First-principles data

* monoclinic VNbO₄ in Pc, No. 7: r2SCAN magnetic moment 0.33 μB per atom
* tetragonal MnCoAl₂ in P4/mmm, No. 123, (110) plane strained biaxially by -2.4%: PBEsol lattice constant a 4.077 Å, lattice constant c 2.767 Å, density 6.069 g/cm³, mean distance to the nearest neighbour 2.463 Å, shortest distance from Al to its first shell of neighbours 2.463 Å, longest distance from Al to its first shell of neighbours 2.463 Å
* rhombohedral barium manganite (BaMnO₃) in R3m, No. 160, (0001) plane strained biaxially by +4.5%: optB88-vdW magnetic moment 0.20 μB per atom
* MgSiO3 in R3c, -1.5% uniaxial strain along [0001]: PBE lowest optical phonon at the zone centre (negative if imaginary) 266.4 cm⁻¹, mean electronic relative permittivity 3.354, long-wavelength refractive index (mean over directions) 1.831, birefringence (extraordinary less ordinary index) 0.003; vs lab value: unstrained MgSiO3 (Pbca): electronic permittivity = 2.69 (along b, 60 K, polarised infrared reflectance); unstrained MgSiO3 (enstatite (orthorhombic)): refractive index = 1.65 (at 589 nm, single value); unstrained MgSiO3 (enstatite, Pbca): size of the birefringence = 0.01 (at 589 nm)
* monoclinic ordered W₀.₂₅Mo₀.₇₅S₀.₇₅Te₁.₂₅ in Pm, No. 6, (001) plane strained biaxially by +1.6%: HSE06@PBE computed band gap 0.97 eV
* trigonal ordered In₀.₅Ga₀.₅S₀.₂₅Se₀.₇₅ in P3m1, No. 156: HSE06 computed band gap 1.18 eV
* CdZnNb2S7 in C2: PBE formation energy -0.68 eV per atom
* ferroelectric orthorhombic hafnium dioxide, (001) plane strained biaxially by -1.5%: PBEsol volume 10.7 Å³ per atom; vs lab value: unstrained HfO2 (P21/c): volume = 11.53 Å³/atom (diffraction)
* tetragonal ordered LiBa₀.₅Sr₀.₅Br₃ in P4/mmm, No. 123: PBE+D3 (remark: doubtful: it includes the strain energy of another functional's geometry) formation energy -2.07 eV per atom
* Hg3S2Se in Cm: PBEsol+D3(BJ) (remark: doubtful: it includes the strain energy of another functional's geometry) formation energy -0.21 eV per atom
* natrite (soda ash): r2SCAN (remark: doubtful) hole mass (harmonic mean over directions) 2.997 m_e
* AlGaSe3 in C2/m: PBE volume 23.8 Å³ per atom
* rhombohedral CoFe in R3̄m, No. 166: PBEsol (remark: doubtful) density of states within about 0.2 eV of the Fermi level 1.266 states/eV per atom, spin polarisation near the Fermi level -33.68 %
* Mg3Pb3Zn2S8 in C2/m: PBE formation energy -0.81 eV per atom
* trigonal SrCd₂Sb₂ in P3̄m1, No. 164, same cell size and shape as BaCd₂Sb₂: PBEsol (remark: doubtful) density of states within about 0.2 eV of the Fermi level 0.041 states/eV per atom
* Co2RuNi in P-6m2: MACE-MPA-0 (machine-learned potential) (remark: not the ground state; without LO-TO splitting) highest zone-center phonon 235 cm⁻¹
* hexagonal ordered Ta₀.₅Nb₀.₅N in P6̄m2, No. 187, (0001) plane strained biaxially by +3%: PET-MAD-S 1.6 (machine-learned potential) volume 11.2 Å³ per atom
* cubic elemental silver (Ag) in Fm3̄m, No. 225: revPBE density of states within about 0.2 eV of the Fermi level 0.280 states/eV per atom, mean Fermi velocity 13.83 10⁵ m/s, shear modulus (Hill average) 24.69 GPa, Young's modulus (Hill average) 67.03 GPa, elastic constant C11 96.23 GPa, elastic constant C12 69.46 GPa; vs lab value: shear modulus = 29 GPa (fcc), Young's modulus = 83 GPa (fcc), C11 = 124 GPa (A1, single crystal, 298 K, adiabatic), C12 = 92 GPa (fcc)
* tetragonal yttrium nickel borocarbide (YNi₂B₂C) in I4/mmm, No. 139, pressure: 5 GPa: PBE density of states within about 0.2 eV of the Fermi level 0.487 states/eV per atom
* SrAl2Ag in P4/mmm: PBEsol bulk modulus 55 GPa
* TaAl12 in Im-3: SevenNet-0 (machine-learned potential) volume 16.9 Å³ per atom
* orthorhombic CaCdZn in Ima2, No. 46, (001) plane strained biaxially by +3%: r2SCAN+D3(BJ) density of states within about 0.2 eV of the Fermi level 0.548 states/eV per atom
* monoclinic In₄Al₂N₅Sb in Cm, No. 8: PET-MAD-S 1.6 (machine-learned potential) formation energy -0.30 eV per atom
* orthorhombic ordered Ge₀.₅Sn₀.₅S₀.₅Te₀.₂₅Se₀.₂₅ in Pmm2, No. 25: MACE-MPA-0 (machine-learned potential) volume 26.4 Å³ per atom